HSE06@PBE predicts that wurtzite AlN (biaxial ε∥ = +0.75%, (0001) plane) has a calculated minimum direct band gap of 5.437 eV. Measurements on unstrained AlN (P63mc) find a band gap of 6.1 eV (direct).
r²SCAN gives Mg5ZnO6 (P-6m2) a hole eff. mass (directional harmonic avg.) of 2.885 m₀.
GFN1-xTB (tight binding) predicts that diamond-cubic Ge (Fd-3m) has a B0 of 69 GPa. Measurements on it find a bulk modulus of 77.2 GPa (isothermal).
PBE predicts that hexagonal Zr2InC (P6_3/mmc) (cell parameters taken from Ti2InC) has a N(E) within ~0.2 eV of EF of 0.326 states/eV per atom.
PBEsol gives MgZnO2 (R-3m) (-4.5% biaxial strain in the (0001) plane) a calculated minimum direct band gap of 3.112 eV. In the lab, MgZnO2 (alloy, P63mc) shows a band gap of 4.5 eV (film).
RPBE predicts that tetragonal RuMnAl2 (P4/mmm) (remark: doubtful) has a magnetic moment per atom of 0.6 μB per atom.
RPBE gives tetragonal Sb2O5 (I4/mmm) (cell parameters taken from Ta2O5) a N(E) within ~0.2 eV of EF of 0.223 states/eV per atom.
PBE+D3 gives monoclinic Si8C7Ge (Pm) (remark: doubtful: it includes the strain energy of another functional's geometry) a formation energy from the elements of 0.0 eV atom⁻¹.
PET-MAD-S 1.6 (machine-learned potential) gives cubic LaBi3 (Pm-3m) an elastic stiffness constant C11 of 54.29 GPa, an elastic stiffness constant C12 of 60.94 GPa and an elastic stiffness constant C44 of 15.32 GPa.
PBEsol gives beta-brass (CuZn) (Pm-3m) a N(E) within ~0.2 eV of EF of 0.245 states/eV per atom and a melting point of 843.4 K. When it is measured, the melting point is 1175 K.
LDA predicts that monoclinic TiSiN2O (P2_1) (biaxial ε∥ = +3%, (001) plane) has an atomic volume of 14 Å³ per atom.
PET-OMat-S (machine-learned potential) gives trigonal GaAlBN3 (P3m1) an elastic stiffness constant C44 of 104.1 GPa.
PBEsol gives orthorhombic Ga2B3N4P (Imm2) a formation energy from the elements of -0.5 eV atom⁻¹.
MACE-MPA-0 (machine-learned potential) predicts that ZrSiO (P4/nmm) has an atomic volume of 13 Å³ per atom.
PBE gives tetragonal Ge2SiN4 (I-42d) (biaxial ε∥ = +2%, (001) plane) a calculated minimum direct band gap of 1.942 eV.
r²SCAN gives tetragonal HfV4Si3 (I4/mcm) an atomic volume of 14 Å³ per atom.